## MgBeH3F7 in P3
r2SCAN+rVV10 results
E_exf: 14.5 meV/Å²

## Mn6Fe3Se10 in C222, transition: Curie
r2SCAN linear response results
linear-response Curie–Weiss temperature Θ_CW: -943 K
magnon band width W_mag (linear-response method): 162 meV
spin-wave stiffness D from linear response: 321 meV Å²

## Tl2CdSnS4 in Pmma
DFT (r2SCAN) results
D_calc: 6.58 g/cm³
signed distance to the hull of all other phases (positive above): 34 meV per atom
energy of cohesion: 3.08 eV per atom

## Co3TiO6 in R3
r2SCAN+U results
maximum local moment m_max: 2.52 μB
spontaneous magnetization: 0.83 T
energy by which FM order is favored over the best competing order: 8 meV per magnetic atom

## Cs3Rb3Au2(N3)4 in C2/m, gap: HSE06, wavelength: 589, thickness: 500
an independent-particle absorption spectrum (r2SCAN+rVV10, shifted to HSE06's gap) results
calculated optical absorption edge minus bandgap: 1.26 eV
variation of the optical absorption onset with polarisation: 0.46 eV
linear absorption coefficient at a wavelength of 589 nm: 0.00 per μm
theoretical maximum solar cell efficiency for a film 500 nm thick: 5.8 %

## BaPtF5 in P-1
G₀W₀@HSE06 results
minimum direct G0W0 band gap (HSE06 starting point): 5.82 eV
smallest vertical gap relative to the band gap E_g, both from HSE06-based G₀W₀: 0.05 eV

## ferric arsenate in I-4
DFT (PBE) results
mean atomic volume: 18.9 Å³ per atom
lab value: FeAsO4 (P21/c): volume 12.36 Å³/atom (diffraction)

## YScPt2 in P4/mmm
DFT (r2SCAN) results
magnetic moment per atom: 0.00 μB per atom

## potassium lutetium tetrafluoride in Cmcm
DFT (r2SCAN) results
mean atomic volume: 18.4 Å³ per atom

## Lu5IrBi2 in I4/mcm
DFT (r2SCAN) results
mean atomic volume: 26.2 Å³ per atom

## Li6SrON2 in R3m
DFT (r2SCAN) results
r2SCAN-calculated ε_inf: 4.42

## V2IrN in P6_3/mmc
DFT (r2SCAN) results
mean atomic volume: 11.2 Å³ per atom